DFT results

* CsLiSO4 in Pnma: HSE06 computed minimum direct band gap 6.98 eV
* wurtzite InN: PBE orientation-averaged shear modulus G 53.4 GPa, isotropic modulus of elasticity E 140 GPa, Poisson coefficient ν in the isotropic approximation 0.308, elastic stiffness coefficient c11 200 GPa, elastic stiffness coefficient c12 92.6 GPa, elastic stiffness coefficient c13 75.8 GPa; vs observed: C12 = 104 GPa (298 K); InN (P63mc): C11 = 225 GPa (film, grazing-incidence inelastic x-ray scattering), C13 = 108 GPa (film, grazing-incidence inelastic x-ray scattering)
* rutile SnO2 in P42/mnm, on the r2SCAN structure: HSE06 computed band gap 2.83 eV; vs observed: band gap = 3.6 eV (tetragonal)
* sphalerite (ZnS): RPBE (remark: of the electrons alone, at long wavelengths) index of refraction 2.41, Δn 0.000; vs observed: refractive index = 2.3 (cubic, at 1060 nm, 298 K); ZnS (wurtzite, P63mc): size of the birefringence = 0.02
* RbCuZrSe3 in Cmcm: r²SCAN0 computed band gap 1.90 eV; vs observed: band gap = 0.95 eV (diffuse reflectance)
* zincblende CuBr: SCAN a 5.641 Å; vs observed: a = 5.68 Å (cubic)
* triclinic TlSbS2: r2SCAN ΔH_f -0.43 eV atom⁻¹
* fluorite-type AuIn2: optB88-vdW incompressibility 53 GPa